TaRhCoCu in F-43m by PBEsol+SOC => DOS near E_F (about ±0.2 eV) 0.302 states/eV per atom, mean carrier speed at the Fermi energy 3.779 10⁵ m/s
CuAu2NiIn in P3m1 by DFT (LDA) => DOS near E_F (about ±0.2 eV) 0.550 states/eV per atom
Cs2NaZnF6 in Fm-3m by HSEsol (remark: doubtful: the average over energy may be far from the value at the Fermi level itself, and can even change the other way) => DOS near E_F (about ±0.2 eV) 0.833 states/eV per atom
Cu2Sb-type MnAlGe, at a pressure of 20 GPa by DFT-HSE06 => DOS near E_F (about ±0.2 eV) 0.223 states/eV per atom, spin polarisation in the vicinity of the Fermi level 45.57 %, maximum local spin moment 2.872 Bohr magnetons [experiment: MnAlGe (Cu2Sb type, P4/nmm) at ambient pressure: ordered moment 1.7 μB (for Mn, M(I) site)]
ZrV3C4 in Pmm2 by v2-sregTM => DOS near E_F (about ±0.2 eV) 0.520 states/eV per atom
ordered MgLaLiSi1.5Ge0.5 in C2 by DFT-HSE06 => DOS near E_F (about ±0.2 eV) 0.363 states/eV per atom
FeS in P4/nmm, uniaxial [100] strain of -1% by HISS => DOS near E_F (about ±0.2 eV) 0.302 states/eV per atom, mean carrier speed at the Fermi energy 4.792 10⁵ m/s
Ca2VO4 in I4/mmm by PBEsol+SOC => DOS near E_F (about ±0.2 eV) 0.301 states/eV per atom, maximum local spin moment 0.697 Bohr magnetons, largest absolute orbital contribution to an atom's magnetic moment 0.022 Bohr magnetons
LaTi2Zn in P4/mmm, lattice fixed to that of LaSc2Zn by AM05 (remark: doubtful) => DOS near E_F (about ±0.2 eV) 1.405 states/eV per atom
Y4ZrAl5 in P4/mmm by DFT (LDA) => DOS near E_F (about ±0.2 eV) 0.581 states/eV per atom
Ni3In in P63/mmc, -2.4% uniaxial strain along [1-100], other dimensions held by WC => DOS near E_F (about ±0.2 eV) 1.116 states/eV per atom, spin polarisation in the vicinity of the Fermi level -38.72 %, maximum local spin moment 0.191 Bohr magnetons
V3Ru in Cmcm by DFT-HSE06 => DOS near E_F (about ±0.2 eV) 0.345 states/eV per atom
GdB6 in Pm-3m by DFT-HSE06 => DOS near E_F (about ±0.2 eV) 0.104 states/eV per atom, spin polarisation in the vicinity of the Fermi level -0.89 %, maximum local spin moment 7.054 Bohr magnetons [experiment: ordered moment 6.9 μB (for Gd, by neutron diffraction)]
HfVCSi in Pmn21, lattice fixed to that of HfTiCSi by DFT-PBEsol => DOS near E_F (about ±0.2 eV) 0.642 states/eV per atom
ScCu4Cd in F-43m by DFT (LDA) => DOS near E_F (about ±0.2 eV) 0.489 states/eV per atom
hexagonal Pd2Ge, biaxially strained by +1% in the (0001) plane by HISS => DOS near E_F (about ±0.2 eV) 0.174 states/eV per atom, strain energy per atom 1.657 meV atom⁻¹, mean in-plane normal stress in the tension-positive convention 1.620 GPa